Benchmark for FeCl2 (R-3m)

Formation energy
- calculated, r²SCAN+rVV10: -1.148 eV/atom
- calculated, rev-vdW-DF2: -0.843 eV/atom
- lab: -341.8 kJ/mol, or -1.181 eV/atom (formation enthalpy, 298 K, review of thermochemical data)

Net moment
- calculated, vdW-DF2: 1.333 μB/atom
- calculated, r²SCAN+rVV10: 1.333 μB/atom
- calculated, DFT (LDA): 1.333 μB/atom
- calculated, rev-vdW-DF2: 1.333 μB/atom
- calculated, LDA (VWN): 1.333 μB/atom
- calculated, SCAN: 1.333 μB/atom
- calculated, PW91: 1.333 μB/atom
- calculated, DFT-HSE06: 1.333 μB/atom
- calculated, DFT-PBE: 1.333 μB/atom
- calculated, optB88-vdW: 1.333 μB/atom
- calculated, DFT-PBEsol: 1.333 μB/atom
- calculated, DFT-r2SCAN: 1.333 μB/atom
- lab: 1.467 μB (saturation moment per atom, single crystal, in a saturating field, 4.2 K, saturation magnetisation above the metamagnetic transition)